{"formula": "Cs2Ga2Bi2O", "sg": "C2/m", "xc": "DFT (PBEsol)", "arithmetic mean of the Voigt and Reuss shear moduli [GPa]": 13.76, "Hill-averaged Young's modulus [GPa]": 34.22, "highest Gamma-point phonon wavenumber of the calculated cell [cm-1]": 588.9, "Voigt-Reuss-Hill Poisson ratio ν_VRH": 0.244, "longitudinal sound velocity vl (polycrystalline) [km s⁻¹]": 2.520, "polycrystalline transverse sound velocity [km s⁻¹]": 1.467}
{"formula": "tetragonal HfAs", "sg": "P4/nmm, #129", "xc": "DFT (PBEsol)", "remark": "without LO-TO splitting", "highest optical phonon frequency at Γ [cm-1]": 218}
{"formula": "orthorhombic calcium orthostannate", "sg": "Pbam, #55", "case": "+1.5% isotropic strain within the (001) plane", "expt.": "unstrained Ca2SnO4 (Pbam): volume = 13.02 Å³/atom (diffraction)", "xc": "r2SCAN meta-GGA", "V/N [Å³ per atom]": 13.3}
{"formula": "monoclinic Ra2SrCaBr8", "sg": "C2/m, #12", "xc": "PET-MAD-S 1.6 (machine-learned potential)", "ΔEf [eV/atom]": -2.48}
{"formula": "trigonal Zn4SSe3", "sg": "P3m1, #156", "case": "-1.5% isotropic strain within the (0001) plane", "xc": "DFT-LDA", "elastic strain energy [meV atom⁻¹]": 4.512, "mean in-plane normal stress in the tension-positive convention [GPa]": -2.334}
{"formula": "LiCdPTe4", "sg": "I-4", "case": "-0.8% uniaxial strain along [110]", "xc": "r2SCAN meta-GGA", "calculated electronic band gap [eV]": 0.87}
{"formula": "cubic SrZn3O4", "sg": "Pm-3m, #221", "xc": "HSE06 hybrid DFT", "V/N [Å³ per atom]": 11.9}
{"formula": "monoclinic Ga2Te2Se", "sg": "Cm, #8", "xc": "r2SCAN+D3(BJ)", "average distance from Se to its 3 nearest neighbors [Å]": 2.536, "average distance from Te to its 3 nearest neighbors [Å]": 2.695}
{"formula": "tetragonal PdAuAgIn", "sg": "I-4m2, #119", "xc": "PET-OMat-S (machine-learned potential)", "K0 [GPa]": 110}
{"formula": "rhombohedral YHf2", "sg": "R-3m, #166", "xc": "optB86b-vdW", "V/N [Å³ per atom]": 24.5}
{"formula": "Be2CdZn2Te5", "sg": "I-4m2", "xc": "r2SCAN+D4", "static dielectric constant ε0": 9.7}
{"formula": "Nb4Rh4SbP3", "sg": "P-43m", "xc": "r2SCAN+rVV10", "V/N [Å³ per atom]": 17.3}
{"formula": "cubic CaAg2La", "sg": "Fm-3m, #225", "xc": "OFR2", "average DOS within approximately ±0.2 eV of the Fermi level [states/eV per atom]": 0.777, "avg. Fermi velocity vF [10⁵ m/s]": 4.224}
{"formula": "hexagonal La3Rh2In3", "sg": "P-62m, #189", "xc": "WC", "average DOS within approximately ±0.2 eV of the Fermi level [states/eV per atom]": 0.731}
{"formula": "tetragonal Ti2WNi", "sg": "P4/mmm, #123", "xc": "r2SCAN+rVV10", "V/N [Å³ per atom]": 14.6}
{"formula": "trigonal NaLi2LaP2", "sg": "P-3m1, #164", "xc": "PET-OMat-S+D3(BJ) (machine-learned potential)", "frequency of the lowest Γ-point optical mode (negative values denote imaginary frequencies) [cm-1]": 120.3}
{"formula": "tetragonal TiNbCuAl5", "sg": "P4/mmm, #123", "xc": "DFT (PBEsol)", "remark": "without LO-TO splitting", "highest optical phonon frequency at Γ [cm-1]": 356}
{"formula": "InAl2", "sg": "I4/mmm", "xc": "r2SCAN+SOC", "ΔEf [eV/atom]": 0.15}
{"formula": "orthorhombic magnesium orthotitanate", "sg": "Pbam, #55", "xc": "rigid-ion Morse (force field)", "energy difference ΔE with respect to the Fd-3m phase [meV atom⁻¹]": 40.46}
{"formula": "Cr2Mn3Al", "sg": "P4/mmm", "xc": "optB88-vdW", "average DOS within approximately ±0.2 eV of the Fermi level [states/eV per atom]": 0.664}
{"formula": "cubic CuGaGe", "sg": "F-43m, #216", "xc": "DFT (PBEsol)", "V/N [Å³ per atom]": 16.2}
{"formula": "tetragonal Rb2CdF2I2", "sg": "I4/mmm, #139", "case": "-1.5% isotropic strain within the (001) plane", "xc": "rev-vdW-DF2", "calculated smallest direct gap [eV]": 2.199}
{"formula": "rhombohedral Pb3Sn2S4Se", "sg": "R3m, #160", "case": "+0.8% isotropic strain within the (0001) plane", "xc": "r2SCAN meta-GGA", "frequency of the lowest Γ-point optical mode (negative values denote imaginary frequencies) [cm-1]": -59.41}
{"formula": "Sn3InN", "sg": "Pm-3m", "xc": "DFT-LDA", "average DOS within approximately ±0.2 eV of the Fermi level [states/eV per atom]": 0.489}